Calculated properties

With PBE0, we obtain for orthorhombic perovskite YScO3 a PBE0 band gap of 7.09 eV. In the lab, YScO3 (amorphous) shows a band gap of 6.0 eV (film).
With PBE0, we obtain for ordered Mg0.2Zn0.8O (space group P3m1) a PBE0 band gap of 3.41 eV. Measurements on Mg0.2Zn0.8O (wurtzite, P63mc) find a band gap of 3.58 eV (film, 300 K, UV-Vis transmittance and reflectance).
Calculations on ZnSb2O6 (space group P42/mnm) with PBE0 yield a PBE0 band gap of 3.44 eV. Experiment gives it a band gap of 3.35 eV (powder, UV-vis diffuse reflectance).